Simulation summary

1. Bi3SbSeTe5 [P1], Se(Te)[0] defect (site 2 of 5), supercell size: 30 atoms: PBEsol0 calculated widest gap near the Fermi level 0.974 eV, calculated gap between filled and empty levels 0.974 eV
2. iron titanium oxide FeTi2O4 [Fd-3m]: PBEsol density 4.826 g/cm³, mean distance to the nearest neighbour 1.969 Å, lattice constant a 8.403 Å, mean distance from Fe to its 4 nearest neighbours 1.943 Å [experimental value: a = 8.47 Å (spinel)]
3. Ge5C [P3m1]: r2SCAN volume 19 Å³ per atom
4. In5GaSbAs5 [Cm]: AM05 formation energy -0.2 eV per atom
5. calcium zirconium silicide CaZrSi2 [Amm2], (010)-oriented surface, film 6.1 angstroms in thickness: r2SCAN calculated band gap 0.0 eV
6. Sn2Ge5Si [P3m1], B substituting for Si, 1 in 4: r2SCAN lattice constant a 4.108 Å, lattice constant c 13.55 Å, mean distance from the doped site to its 4 nearest neighbours 2.266 Å, change in volume per atom -2.740 %
7. TaNbP2 [Pc], neutral Ta vacancy, 32-atom cell: PBEsol calculated gap between filled and empty levels 0.000 eV
8. Cu-Bi compound CuBi [P63/mmc]: PBE+D3 volume 21 Å³ per atom
9. tin hafnium oxide SnHfO3 [R-3]: HSE06@PBE calculated smallest direct gap 4.125 eV
10. TaNb3AsP3 [Cm], (010) surface, 5.0 Å film: PBE surface energy 2.5 J/m²
11. indium phosphide InP, (110)-oriented surface, film 22.9 angstroms in thickness: HSE06@PBE ionization potential 5.6 eV [experimental value: ionisation energy = 5.69 eV ((110) face, photoelectric threshold)]
12. HfTi2N3 [I4/mmm], neutral N vacancy (next to 1 Hf and 5 Ti), 30-atom cell: PBE mean outward shift of the defect site's first shell of neighbours 0.093 Å, largest shift of a host atom 0.100 Å
13. TiNbO4 [Cmmm]: MACE-MPA-0 (machine-learned potential) volume 12 Å³ per atom
14. ordered Sn1.5GeSi0.5N4 [C2/m], Si(Sn)[0] defect (6-fold site), 28 atoms per supercell, pure elements as reference: PET-OMat-S (machine-learned potential) formation energy -2.6 eV
15. calcium zinc oxide Ca5ZnO6 [P2/m]: r2SCAN lattice constant a 5.802 Å, lattice constant b 3.340 Å, lattice constant c 8.158 Å, density 3.800 g/cm³, mean distance to the nearest neighbour 2.331 Å, mean distance from Zn to its 6 nearest neighbours 2.295 Å
16. rutile TiO2 [P42/mnm], (100) surface, 4.6 Å film: rSCAN (remark: doubtful: it includes the strain energy of another functional's geometry) surface energy 0.9 J/m² [experimental value: TiO2 (rutile, P42/mnm): mean surface energy = 2.2 J/m² (anhydrous surface)]
17. Zr-Pt compound ZrPt, film with its surfaces parallel to the (001) planes, roughly 8 Å in thickness, outermost Pt sites occupied by Si: PBEsol calculated band gap 0.0 eV
18. ordered Hf0.5Zr0.5O2 [P21/m]: PBEsol volume 11 Å³ per atom
19. ZrSiS [P4/nmm]: LDA (VWN) calculated band gap 0.0 eV [experimental value: band gap = 0 eV (tetragonal layered, metallic, no gap)]
20. ordered WS1.5Se0.5 [P3m1], vanadium atom occupying a W lattice site (next to 6 S), doped at 1 in 8, biaxially strained by +1% in the (0001) plane: PBE+D3(BJ) lattice constant a 3.216 Å, lattice constant c 12.10 Å, mean distance from the doped site to its 6 nearest neighbours 2.367 Å, change in volume per atom -1.278 %
21. cadmium iodide CdI2, Tl(Cd) defect in a sheet, 1 out of 12: PBE substitution energy 0.9 eV
22. wurtzite MgTe [P63mc], (11-20) surface, 6.8 Å film: MACE-MPA-0+D3(BJ) (machine-learned potential) surface energy 0.5 J/m²
23. ordered Ge0.7Si0.3 [Cm], B(Si) defect (site 1 of 3), 1 out of 9: PBEsol (remark: doubtful) substitution energy 0.9 eV
24. K2PtF6 [P-3], neutral H interstitial, 27-atom cell, from the pure elements: WC (remark: doubtful: it includes the strain energy of another functional's geometry) formation energy 0.2 eV
25. ordered MoS0.5Te1.5 [Imm2]: r2SCAN+rVV10 lattice constant a 3.443 Å, lattice constant b 28.28 Å, lattice constant c 5.937 Å
26. nickel silicide NiSi [Pmmn], (100)-oriented surface, film 4.4 angstroms in thickness: r2SCAN (remark: doubtful) work function 4.7 eV [experimental value: NiSi (Pnma): work function = 4.82 eV]
27. zinc indium aluminum oxide ZnInAlO4 [Imma], Ni(In) defect, 1 out of 4: HSE06 net spin moment of the cell 1 μB, largest spin moment on one atom 0.852 μB
28. ordered Sc0.6In0.4N [I4/mmm], (110)-oriented surface, film 9.1 angstroms in thickness: vdW-DF-C09 calculated band gap 0.8 eV
29. Sc-Zr-Ga compound ScZrGa2 [Pmmm], (110)-oriented surface, film 4.8 angstroms in thickness: PBEsol work function 3.9 eV
30. ordered Zr0.75Ti0.25O2 [I-42m]: rigid-ion Morse (force field) (remark: doubtful) energy of mixing from ZrO2 and TiO2 in the P42/nmc structure 37.10 meV/atom
31. HfNb2TiC4 [C2/m], (010) surface, 6.3 Å film: LDA density of states within about 0.2 eV of the Fermi level 0.495 states/eV per atom
32. zirconium platinum silicide ZrPtSi2 [Pmc21], (010)-oriented surface, film 20.8 angstroms in thickness: r2SCAN work function 3.0 eV